Calculated properties

Q: What does PBE+D3(BJ) give for TiCl4 (space group P2/c) (on the lattice of HfCl4)?
A: The low-frequency dielectric constant is 7.

Task: estimate the LDA result for NaYAsBr (space group R3m, #160) (+1% biaxial strain in the (0001) plane).
Answer: low-frequency dielectric constant 15

Task: estimate the PBE result for BaHBr (space group P4/nmm).
Answer: low-frequency dielectric constant 10

Task: estimate the PBE result for 2H-AlCuO2.
Answer: low-frequency dielectric constant 10
Measurements on AlCuO2 (R-3m) find a static permittivity of 5.5 (single crystal, along c, polarized infrared reflectance).

Task: estimate the PBEsol result for InGaZnO4 (IGZO) (space group R3m, #160) (remark: doubtful).
Answer: low-frequency dielectric constant 11

Task: estimate the PBEsol result for β-NaS (space group P63/mmc) (+1% biaxial strain in the (0001) plane, other dimensions held) (remark: doubtful).
Answer: low-frequency dielectric constant 8

Task: estimate the PBE result for FeAsS (space group P21/c) (-4.5% biaxial strain in the (100) plane, other dimensions held) (remark: doubtful).
Answer: low-frequency dielectric constant 33

Q: What does PBE+D3(BJ) give for WMoS4 (space group P-6m2, #187)?
A: The low-frequency dielectric constant is 12.

Task: estimate the LDA result for GaAlP2 (space group P3m1, #156) (+3% uniaxial strain along [0001]).
Answer: low-frequency dielectric constant 12

Q: What does PBEsol give for TiSiO4 (titanium orthosilicate) (space group Cmmm, #65) (-1.5% biaxial strain in the (001) plane) (remark: doubtful)?
A: The low-frequency dielectric constant is 60.
Experiment gives Ti0.5Si0.5O2 (alloy) a static permittivity of 23 (sol-gel film calcined at 600 C, 0.5 kHz to 13 MHz, approximate).

Task: estimate the PBE result for Ge5SiN8 (space group F-43m).
Answer: low-frequency dielectric constant 16

Task: estimate the PBE result for rocksalt strontium telluride (space group Fm-3m, #225).
Answer: low-frequency dielectric constant 12

Q: What does PBE give for GeSi2N4 (space group Pm, #6) (at 5 GPa)?
A: The low-frequency dielectric constant is 9.

Q: What does PBEsol give for NaCl-type sodium hydride?
A: The low-frequency dielectric constant is 10.

Q: What does PBEsol give for BaSrF4 (space group P4/nmm, #129) (+1% biaxial strain in the (001) plane, other dimensions held)?
A: The low-frequency dielectric constant is 8.

Task: estimate the PBE+D3(BJ) result for W4SeS7 (space group R3m, #160) (+1% biaxial strain in the (0001) plane).
Answer: low-frequency dielectric constant 12